First-principles data

We ran r2SCAN+U on CrAuF$_{3}$ (space group #1) and found that its energy of formation is -2.36 eV per atom.

When Sn$_{7}$Ni$_{7}$Ta$_{6}$ (12$\bar{3}$2) (space group #146) (spin polarization neglected) is calculated with DFT-r2SCAN, the surface energy is 1.96 J/m².

When IrCuO$_{4}$ (space group #65) is calculated with DFT-r2SCAN, the largest atomic moment is 0.66 μB, the magnetisation is 0.00 T, the size of the spin polarisation at Fermi level is 0.00 % and the lead of parallel spins over the best other order is -14.5 meV per magnetic atom.

We ran DFT-r2SCAN on AlYSr$_{2}$O$_{5}$ (space group #60) and found that its net moment is 0.00 μB per atom.

When ordered ZrSb$_{0.5}$P$_{0.5}$ (space group #194) is calculated with DFT-r2SCAN, the shear modulus is 73 GPa and the Young's modulus is 182 GPa.

Experimentally, MgSiO3 (Pbca) has a volume of 10.42 Å³/atom (diffraction). When MgSiO$_{3}$ (magnesium metasilicate) (space group #4) is calculated with SCAN, the volume is 13.5 Å³ per atom.

When MgMnFeS3 (space group P4/nmm) is calculated with r2SCAN+rVV10, the volume is 18.8 Å³ per atom.

We ran DFT-r2SCAN on Sc$_{3}$N (space group #12) and found that its largest atomic moment is 0.31 μB, its magnetisation is 0.00 T, its size of the spin polarisation at Fermi level is 0.00 % and its lead of parallel spins over the best other order is -16 meV per magnetic atom.

When MoV$_{2}$O$_{5}$ (space group #9) is calculated with r2SCAN+U (remark: the magnetic order is undecided), the net moment is 0.25 μB per atom.

When ZrAu$_{2}$NiO$_{4}$ (space group #15) is calculated with r2SCAN+U, the largest atomic moment is 1.68 μB, the magnetisation is 0.00 T and the lead of parallel spins over the best other order is -1 meV per magnetic atom.

We ran DFT-r2SCAN on Mo$_{2}$Nb$_{2}$O$_{11}$ (space group #8) and found that its density is 4.35 g/cm³, its energy above competing phases is 20 meV/atom and its cohesive energy is 6.13 eV/atom.

When Zn$_{2}$Sr$_{3}$O$_{5}$ (space group #68) is calculated with DFT-r2SCAN, the volume is 15.4 Å³ per atom.

When Ti2WO6 (space group Pnnm) is calculated with r2SCAN+U, the volume is 10.9 Å³ per atom.

When Sr4VO6 (space group I4/mmm) is calculated with DFT-HSE06, the density is 5.11 g/cm³ and the energy above competing phases is 15 meV/atom.

We ran DFT-r2SCAN on Pt$_{3}$NiMo$_{2}$ (space group #8) and found that its density is 16.02 g/cm³, its cohesive energy is 5.81 eV/atom and its states at Fermi level is 0.621 per eV per atom.

We ran DFT-r2SCAN on Ti$_{2}$AgLiN$_{2}$S$_{2}$ (013) (space group #25) and found that its surface energy is 0.83 J/m².

We ran r2SCAN+DMFT at 600 K with a fixed double counting, paramagnetic on Ni3Pd13Te2 (space group C2/m) (double counting: fixed, bands: r2scan, kelvin: 600) and found that its paramagnet's gap by DMFT is 0.0 eV, its paramagnet's largest lasting local moment along one axis by DMFT is 0.65 μB and its largest instantaneous local moment along one axis by DMFT is 1.06 μB.

When MnLiAs (001) (space group #129) is calculated with r2SCAN+rVV10, the surface energy is 0.60 J/m².

When TiCa$_{3}$O$_{5}$ (space group #129) is calculated with DFT-r2SCAN, the calculated least direct gap is 3.60 eV.

We ran HSE06 fit to orders on VMgO$_{2}$ (space group #166) (transition: either) and found that its Curie-Weiss temperature by the fit to orders in HSE06 is -1606 K.

When MnNH (space group #129) is calculated with DFT-HSE06, the calculated least direct gap is 2.25 eV.

We ran DFT-r2SCAN on AlPO$_{4}$ (aluminium orthophosphate) (space group #44) and found that its net moment is 0.00 μB per atom.

We ran r2SCAN+U on Co2GeO5 (space group C2/m) and found that its calculated band gap is 1.31 eV.

When YSrO$_{2}$ (space group #2) is calculated with DFT-r2SCAN (remark: the magnetic order is undecided), the largest atomic moment is 0.03 μB, the magnetisation is 0.01 T and the size of the spin polarisation at Fermi level is 8 %.